Calculated properties

According to r²SCAN+D3(BJ), Sr$_2$AgSb (space group Fm$\bar{3}$m, no. 225) has a calculated bandgap of 0.28 eV.
According to r2SCAN, CsKMoOF$_5$ (space group Imm2, no. 44) (+2% biaxial strain in the (010) plane) has a calculated bandgap of 1.69 eV.
At the mBEEF level, Mg$_3$HgSe$_4$ (space group Pmm2, no. 25) shows a conduction-band effective mass of 0.23 m0.
At the HSE12s level, RuRhCo$_2$Al$_4$ (space group I4/mmm, no. 139) shows a volume of 12.0 Å3/atom.
According to HSE06+D3, C$_5$H$_4$F$_2$OS$_2$ (space group C2/c, no. 15) (+0.5% biaxial strain in the (100) plane) has a maximum first-shell H–neighbour separation r$_{max}$ of 1.090 Å.
At the r2SCAN level, Na6H4ClF (space group C2/m) shows a conduction-band effective mass of 0.51 m0.
According to r2SCAN, Na$_3$Mn$_2$BiO$_6$ (space group C2/m, no. 12) has a calculated bandgap of 1.30 eV.
At the PBEsol level, ZrSnS$_4$ (space group P$\bar{4}$m2, no. 115) (-3% uniaxial strain along [001]) shows a calculated E$_g$^dir of 0.905 eV.
At the r²SCAN+D3(BJ) level, C$_7$H$_7$ClN$_2$O (space group P$\bar{1}$, no. 2) shows a volume of 9.8 Å3/atom.
At the r2SCAN level, CsRbNa$_4$As$_2$ (space group Pmm2, no. 25) (remark: doubtful: it includes the strain energy of another functional's geometry) shows a formation enthalpy of -0.50 eV per atom.
According to LDA, Nb$_2$Si$_3$C$_5$ (space group I$\bar{4}$m2, no. 119) (-3.6% biaxial strain in the (001) plane) has a DOS near E$_F$ (about ±0.2 eV) of 0.303 states/eV per atom.
According to HSE06, GeSe$_2$ (space group I$\bar{4}$2d, no. 122) (+1.6% biaxial strain in the (001) plane) has a conduction-band effective mass of 0.70 m0.
According to PBEsol, SbInO$_3$ (space group Pnma, no. 62) has a polycrystalline transverse sound velocity of 2.794 km/s and an elastic Debye temperature θ$_D$ of 392.6 K.
At the OFR2 level, ErTi$_2$Ga$_4$ (space group I4/mmm, no. 139) shows a net magnetic moment μ of 0.39 Bohr magnetons per atom. In experiments on it, the saturation moment per atom is 1.286 μB (magnetisation).
According to HSE06, Bi$_{12}$HfO$_{20}$ (space group I23, no. 197) (+3.6% biaxial strain in the (001) plane, other dimensions held) has a calculated bandgap of 3.51 eV.
According to PBEsol, SmAsSe (space group P4/nmm) (-1.2% biaxial strain in the (001) plane) has a DOS near E$_F$ (about ±0.2 eV) of 2.773 states/eV per atom, a spin polarisation in the vicinity of the Fermi level of 88.88 %, a highest spin moment of any atom of 5.190 μB, an E(ε) − E(0) of 3.337 meV/atom and a mean biaxial stress (tension positive) of -1.901 GPa.
According to PBEsol, Sn3SSeTe (space group Cm) (on the lattice of Ge3SSeTe) has an average nearest-neighbor distance of 2.786 Å and an average distance from the Sn site to its 6 nearest neighbors of 2.828 Å.
At the LDA level, BaSrMg2In6 (space group C222) (-4.5% biaxial strain in the (001) plane) shows a DOS near E$_F$ (about ±0.2 eV) of 0.370 states/eV per atom.
According to HSE06, SrMgSi (space group Pnma, no. 62) (-2% uniaxial strain along [100]) has a maximum first-shell Mg–neighbour separation r$_{max}$ of 2.983 Å and an average strain perpendicular to the loading direction of 0.386 %.
At the PBEsol+DMFT level, Zr$_2$MnIn (space group P4/mmm, no. 123) shows a largest lasting magnetic moment of any d shell in the paramagnetic regime of 0.249 μB, a largest instantaneous d-shell magnetic moment of 1.854 μB and a quasiparticle mass enhancement 1/Z of 1.146.
According to rSCAN, antiperovskite Ba3SnO (space group Pm-3m) (+1.2% biaxial strain in the (110) plane) has an E(ε) − E(0) of 2.084 meV/atom and a mean biaxial stress (tension positive) of 0.971 GPa.
At the r2SCAN level, Na$_2$CdSiS$_4$ (space group I$\bar{4}$2m, no. 121) shows a m$_h$* (harmonic average over directions) of 1.344 m0, a Voigt–Reuss–Hill shear modulus of 8.74 GPa, a Young's modulus (Voigt–Reuss–Hill average) of 24.52 GPa, an elastic stiffness c11 of 53.24 GPa and an elastic stiffness c12 of 42.38 GPa.
At the MACE-MPA-0 (machine-learned potential) level, Ta5WCo4 (space group P4/mmm) shows an elastic stiffness c44 of 43.10 GPa, a ν (Hill average) of 0.393, a longitudinal wave velocity of the polycrystalline aggregate of 4.376 km/s, a polycrystalline transverse sound velocity of 1.837 km/s and an elastic Debye temperature θ$_D$ of 252.0 K.
At the optB88-vdW level, C19H14F6N2 (space group P-1) (at 0.5 GPa) shows a calculated E$_g$^dir of 1.774 eV.
At the LDA (VWN) level, D03 Fe$_3$Si (+1.2% uniaxial strain along [001]) shows a net magnetic moment μ of 1.09 Bohr magnetons per atom. When unstrained Fe3Si (D0_3, Fm-3m) is measured, the saturation moment per atom is 1.27 μB (6.5 K, bulk, prepared at 800 C).
At the HSE12s level, IrCu5 (space group R32) (-2.25% biaxial strain in the (10-10) plane) shows a volume of 12.3 Å3/atom.
According to MACE-MPA-0 (machine-learned potential), YSc$_2$GaC (space group P4/mmm, no. 123) (on the lattice of YSc2AlC) has a Voigt–Reuss–Hill shear modulus of 70.80 GPa, a Young's modulus (Voigt–Reuss–Hill average) of 168.3 GPa, an elastic stiffness c11 of 189.7 GPa, an elastic stiffness c12 of 51.55 GPa, an elastic stiffness c13 of 36.77 GPa and an elastic stiffness c33 of 182.8 GPa.
At the evGW0@r²SCAN level, ScBiO$_4$ (space group Cmmm, no. 65) (+1% biaxial strain in the (010) plane, other dimensions held) shows a lowest photon energy hν with α ≥ 10 μm⁻¹ of 3.178 eV, a reflectance (589 nm) of 15.95 %, a refractive index at 589 nm of 2.330, an optical constant k at λ = 589 nm of 0.003, a refractive index at 193 nm of 2.118 and an optical constant k at λ = 193 nm of 0.532.
At the EAM (force field) level, WNi$_8$ (space group I4/mmm, no. 139) shows a volume of 11.2 Å3/atom.
According to TM, KPrS2 (space group R-3m) (remark: doubtful: the cells may be in different spin or electronic states, so their differences needn't come from the stated change) has a DOS near E$_F$ (about ±0.2 eV) of 1.087 states/eV per atom and a mean carrier speed at the Fermi energy of 0.718 10⁵ m/s.
At the PBEsol level, HoMg$_2$ (space group Fd$\bar{3}$m, no. 227) shows a net magnetic moment μ of 1.17 Bohr magnetons per atom.
According to MACE-MPA-0 (machine-learned potential), YSc$_2$Te$_3$ (space group P$\bar{3}$m1, no. 164) has a lowest optical-branch frequency at the BZ center (negative for an imaginary mode) of 67.01 cm⁻¹.